PET-OMAD-S (machine-learned potential) gives Tl2Pt4P3I3 (No. 156) a K0 of 44 GPa.
MACE-MPA-0 (machine-learned potential) predicts that ordered Zn0.75Cd0.25Ge0.5Si0.5O3 (No. 1) has a K0 of 206 GPa.
PET-MAD-S 1.6 (machine-learned potential) predicts that In3Ga3Sb2As4 (Cm) has a K0 of 53 GPa.
As measured, CdO (Fm-3m) has a bulk modulus of 147 GPa (powder, high-pressure X-ray diffraction). PBE gives CdO (Fm-3m) a K0 of 126 GPa.
In experiments on Si (Fd-3m), the bulk modulus is 99.2 GPa. PBEsol predicts that Si has a K0 of 94 GPa.
r2SCAN predicts that chalcopyrite BeSiAs2 (No. 122) has a K0 of 85 GPa.
rev-vdW-DF2 predicts that Si2GeC (No. 115) has a K0 of 114 GPa.
MACE-MPA-0 (machine-learned potential) gives NiCoFe2 (No. 119) a K0 of 169 GPa.
Stillinger-Weber (force field) predicts that ordered Hg0.5Zn0.5S0.5Se0.5 (No. 156) has a K0 of 71 GPa.
Stillinger-Weber (force field) gives ordered Cd0.8Zn0.2S0.6Se0.4 (No. 44) a K0 of 62 GPa.
PET-MAD-S 1.6+D3(BJ) (machine-learned potential) predicts that ordered W0.5Mo0.5O2 (No. 8) has a K0 of 112 GPa.
PBE predicts that TaNb (Pm-3m) has a K0 of 183 GPa.